{"compound": "Ba2KO6Br", "space_group": "R-3", "method": "GAM", "remark": "without LO-TO splitting", "highest optical phonon frequency at Γ [cm-1]": 631}
{"compound": "Au2Mo2O7", "space_group": "P-1", "method": "PBE0-1/3", "remark": "without LO-TO splitting", "highest optical phonon frequency at Γ [cm-1]": 1098}
{"compound": "BiGaCdSe", "space_group": "R3m", "method": "GGA-PBEsol", "remark": "without LO-TO splitting", "highest optical phonon frequency at Γ [cm-1]": 216}
{"compound": "Ti4VGe3", "space_group": "I4/mcm", "method": "PET-OMAD-S (machine-learned potential)", "remark": "without LO-TO splitting", "highest optical phonon frequency at Γ [cm-1]": 338}
{"compound": "Ni9Co2As", "space_group": "P4/mmm", "method": "PET-OMat-S (machine-learned potential)", "remark": "without LO-TO splitting", "highest optical phonon frequency at Γ [cm-1]": 272}
{"compound": "LiVPtCd", "space_group": "F-43m", "method": "optB88-vdW", "remark": "without LO-TO splitting", "highest optical phonon frequency at Γ [cm-1]": 369}
{"compound": "TiCu2N2", "space_group": "P-3m1", "method": "GGA-PBEsol", "remark": "without LO-TO splitting", "highest optical phonon frequency at Γ [cm-1]": 575}
{"compound": "carbon diselenide", "space_group": "P4_2/mnm", "system": "under 2 GPa", "method": "r2SCAN+rVV10", "remark": "without LO-TO splitting", "highest optical phonon frequency at Γ [cm-1]": 1297}
{"compound": "TiCdCs2O4", "space_group": "I-4", "method": "MACE-MPA-0 (machine-learned potential)", "remark": "without LO-TO splitting", "highest optical phonon frequency at Γ [cm-1]": 716}
{"compound": "C5H8F4N2O", "space_group": "C2/c", "system": "under 0.5 GPa", "method": "r2SCAN+D3(BJ)", "remark": "without LO-TO splitting", "highest optical phonon frequency at Γ [cm-1]": 3124}
{"compound": "AuTlTe2", "space_group": "I-42d", "method": "PET-MAD-S 1.6 (machine-learned potential)", "remark": "without LO-TO splitting", "highest optical phonon frequency at Γ [cm-1]": 136}
{"compound": "Al2Ni3PdTa2", "space_group": "P3m1", "method": "EAM (force field)", "remark": "without LO-TO splitting", "highest optical phonon frequency at Γ [cm-1]": 318}
{"compound": "Si", "space_group": "C2/m", "method": "PET-MAD-S 1.6 (machine-learned potential)", "remark": "without LO-TO splitting", "highest optical phonon frequency at Γ [cm-1]": 535, "measured": "Si (Fd-3m): highest zone-centre phonon 521 cm⁻¹ (at room temperature, by Raman spectroscopy)"}
{"compound": "La2CaO4", "space_group": "Fd-3m", "method": "SevenNet-0 (machine-learned potential)", "remark": "without LO-TO splitting", "highest optical phonon frequency at Γ [cm-1]": 455}
{"compound": "PdTiS2", "space_group": "P-6m2", "method": "HSE", "remark": "without LO-TO splitting", "highest optical phonon frequency at Γ [cm-1]": 482}
{"compound": "Cu2YAl", "space_group": "Fm-3m", "method": "PET-OMAD-S (machine-learned potential)", "remark": "without LO-TO splitting", "highest optical phonon frequency at Γ [cm-1]": 238}
{"compound": "TaPt", "space_group": "Pm-3m", "method": "EAM (force field)", "remark": "without LO-TO splitting", "highest optical phonon frequency at Γ [cm-1]": 127}
{"compound": "SmAgS2", "space_group": "R-3m", "method": "GGA-PBEsol", "remark": "without LO-TO splitting", "highest optical phonon frequency at Γ [cm-1]": 247}
{"compound": "Tl2ScInSe4", "space_group": "P2/m", "method": "PET-OMat-S (machine-learned potential)", "remark": "without LO-TO splitting", "highest optical phonon frequency at Γ [cm-1]": 224}
{"compound": "SnPb2SiSb4", "space_group": "I-4", "method": "PET-MAD-S 1.6 (machine-learned potential)", "remark": "without LO-TO splitting", "highest optical phonon frequency at Γ [cm-1]": 177}
{"compound": "CrMn2ZnO6", "space_group": "R3", "method": "CHGNet 0.3.0 (machine-learned potential)", "remark": "without LO-TO splitting", "highest optical phonon frequency at Γ [cm-1]": 480}
{"compound": "SbO2IF8", "space_group": "P2_1/c", "system": "under 6 GPa", "method": "HSE06+D3(BJ)", "remark": "without LO-TO splitting", "highest optical phonon frequency at Γ [cm-1]": 905}
{"compound": "GeSi4C5", "space_group": "P3m1", "method": "GFN1-xTB (tight binding)", "remark": "without LO-TO splitting", "highest optical phonon frequency at Γ [cm-1]": 772}
{"compound": "Cu7Ti2", "space_group": "Fmmm", "method": "PET-OMat-S (machine-learned potential)", "remark": "without LO-TO splitting", "highest optical phonon frequency at Γ [cm-1]": 372}